Calculated properties

Crystal, Symmetry, System, Theory, Remark, Volume per atom [Å³ per atom], observed
C15b MgYNi4, -, -, PBEsol, -, 13.7, -
AgBiOTe, "P4/nmm, tetragonal", -, PBEsol, -, 20.5, -
Pd2Tl3, "P-3m1, trigonal", "(10-10) biaxial strain, ε = -1.6%", PBEsol, -, 21.3, -
Fr2KTl3Cl6, Amm2, -, PBEsol, -, 36.1, -
BaMgAsBr, "P4/nmm, tetragonal", "(110) biaxial strain, ε = -1%", HSE06, -, 29.0, -
TlHCl, I4/mmm, -, r2SCAN, doubtful: two programs disagree under PBEsol, 29.3, -
VInSbF6, "P3, trigonal", "(0001) biaxial strain, ε = -1%", rVV10, -, 16.6, -
Ir2AgZn4, "Cmmm, orthorhombic", -, r2SCAN, -, 15.3, -
TaRu2Al, "I-4m2, tetragonal", -, MACE-MPA-0 (machine-learned potential), -, 14.9, -
ordered Ga0.2Al0.8P0.8Sb0.2, "R3m, rhombohedral", -, r2SCAN, -, 22.1, -
La2LuAlO6, "P21/c, monoclinic", -, PBEsol, -, 12.6, -
Sr4N2HCl, "R-3m, rhombohedral", -, PET-MAD-S 1.6 (machine-learned potential), -, 21.5, -
SnPtS2SeTe, "P1, triclinic", -, rVV10, -, 24.4, -
Hf2TiAlC4, "Pmmm, orthorhombic", -, r2SCAN, -, 11.4, -
ordered Cs0.25Rb0.5K0.25H, "Cmmm, orthorhombic", -, PBEsol, -, 26.1, -
ordered AlP0.125As0.875, "R3m, rhombohedral", -, PBEsol, -, 22.5, -
TaBS, "R-3m, rhombohedral", -, r2SCAN+D3(BJ), -, 13.9, -
YAgTe2, "C2/m, monoclinic", -, r2SCAN, -, 28.9, -
NiFe5, "P2/m, monoclinic", -, EAM (force field), -, 11.6, -
NaGaGeS4, I-4, -, vdW-DF3-opt2, -, 23.7, -
Mn7S3Te4, "Imm2, orthorhombic", -, MACE-MPA-0 (machine-learned potential), not the ground state, 28.2, -
SrMn2Sb2, "P-3m1, trigonal", -, HISS, not the ground state; doubtful: it relaxed to a cell whose proportions differ from the given one's by over 8%, 29.7, -
Hf4N, Pm-3m, -, PET-OMat-S (machine-learned potential), -, 18.3, -
V2RhC, R-3m, -, r2SCAN, -, 11.4, -
ordered Pt4CuZn0.5Hg0.5, "I4/mmm, tetragonal", -, vdW-DF2, -, 17.0, -
FrLuO2, "P63/mmc, hexagonal", -, PBEsol, -, 17.9, -
YCuS2, "P-421m, tetragonal", -, WC, -, 19.8, YCuS2 (Pnma): volume 21.06 Å³/atom (diffraction)
La2C2N4IBr, Pm, -, r2SCAN, -, 17.9, -
Co5Pd, P-3m1, -, HSE06, -, 12.4, -
delafossite PdCoO2, R-3m, at 2.5 GPa, LDA, -, 9.7, -
B2PSb, "R3m, rhombohedral", "(11-20) biaxial strain, ε = +1.5%", r2SCAN, -, 15.2, -
ordered AlSb0.75As0.25, "R-3m, rhombohedral", P = 4.5 GPa, r2SCAN, -, 20.9, -